When hexagonal La-Ni-Pd-Sn compound La$_{3}$NiPd$_{2}$Sn$_{3}$ (space group P$\bar{6}$2m, hexagonal) is calculated with PBEsol with spin–orbit coupling, the ρ (I ∥ a) at 300 K is 62 μΩ·cm and the ρ (I ∥ c) at 300 K is 27 μΩ·cm. We ran r2SCAN and r2SCAN+rVV10 on NH4NaPO3F·H2O (space group Pc) and found that its largest component of the Pockels tensor is 1.40 pm/V, its maximum electro-optic figure of merit n³r is 4.65 pm/V and its maximum electro-optic figure of merit n³r/ε (ε along the field) is 0.80 pm/V. When electrons in rhombohedral In$_{2}$SeS (space group R3m, rhombohedral) is calculated with HSE06 with spin–orbit coupling, the peak relaxation-time-normalized power factor at 300 K is 21 ×10¹⁰ W/(m K² s), the peak relaxation-time-normalized power factor at 600 K is 66 ×10¹⁰ W/(m K² s) and the peak relaxation-time-normalized power factor at 900 K is 110 ×10¹⁰ W/(m K² s). When chalcopyrite AgGaS$_{2}$ (space group I$\bar{4}$2d, tetragonal) is calculated with r²SCAN, the pressure coefficient of the highest-frequency mode is 7.9 cm-1/GPa, the Gruneisen parameter of the highest phonon mode is 1.50, the minimum of −∂ln ω$_{i}$/∂ln V over modes with ω$_{i}$ ≥ 50 cm-1 is 0.47 and the elastic bulk modulus is 68 GPa. Experimentally, AgGaS2 (I-42d) has a bulk modulus of 72.2 GPa (average of published measurements). We ran r²SCAN on tetragonal calcium palladium silicide CaPd$_{2}$Si$_{2}$ (space group I4/mmm, tetragonal) and found that its electrical resistivity at 300 K is 18.0 μΩ·cm. We ran r²SCAN on BaPdAs (space group P-6m2) and found that its total e–ph coupling constant is 0.49, its percentage of the electron-phonon coupling constant λ from the three lowest branches is 50 %, its superconducting T$_{c}$ is 0.74 K, its superconducting critical temperature T$_{c}$ (anisotropic calculation) is 0.79 K, its McMillan T$_{c}$ is 0.83 K and its superconducting transition temperature from the Allen–Dynes formula is 0.85 K. We ran HSE on the Sn 3d5/2 core level of stannite-type Cu$_{2}$MnSnS$_{4}$ and found that its E$_{B}$ referred to the valence-band maximum (VBM) is 483.27 eV. When orthorhombic SrCuScSe$_{2}$S (space group Cmcm, orthorhombic) is calculated with r²SCAN, the vibrational free energy at 50 K is 29 meV/atom, the vibrational free energy at 100 K is 25 meV/atom, the vibrational free energy at 200 K is 4 meV/atom, the vibrational free energy at 298 K is -27 meV/atom, the vibrational free energy at 600 K is -166 meV/atom and the vibrational free energy at 1000 K is -410 meV/atom. We ran r²SCAN on orthorhombic sodium lithium silicide NaLi$_{3}$Si$_{6}$ (space group Pnma, orthorhombic) (for T = 600 K) and found that its 50% quantile of the κ$_{L}$-weighted phonon frequency distribution is 72 cm⁻¹ and its 90% quantile of the κ$_{L}$-weighted phonon frequency distribution is 164 cm⁻¹. When orthorhombic uranium vanadium oxide UVO$_{5}$ (space group Pbcm, orthorhombic) (for T = 300 K) is calculated with r2SCAN+U, the cubic anharmonic force as a percentage of the harmonic force at classical thermal displacements is 14, the four-phonon scattering as a percentage of all scattering of heat-carrying phonons is 7 and the wave-like tunneling share of κ$_{L}$ in percent is 9. We ran PBEsol with spin–orbit coupling on HfTa2 (space group P63/mmc) and found that its ρ (I ∥ a) at 300 K is 88 μΩ·cm and its ρ (I ∥ c) at 300 K is 150 μΩ·cm. We ran r²SCAN on rhombohedral barium lanthanum rhodium oxide Ba$_{3}$LaRhO$_{6}$ (space group R$\bar{3}$c, rhombohedral) (for T = 600 K) and found that its 50% quantile of the κ$_{L}$-weighted phonon frequency distribution is 57 cm⁻¹ and its 90% quantile of the κ$_{L}$-weighted phonon frequency distribution is 166 cm⁻¹.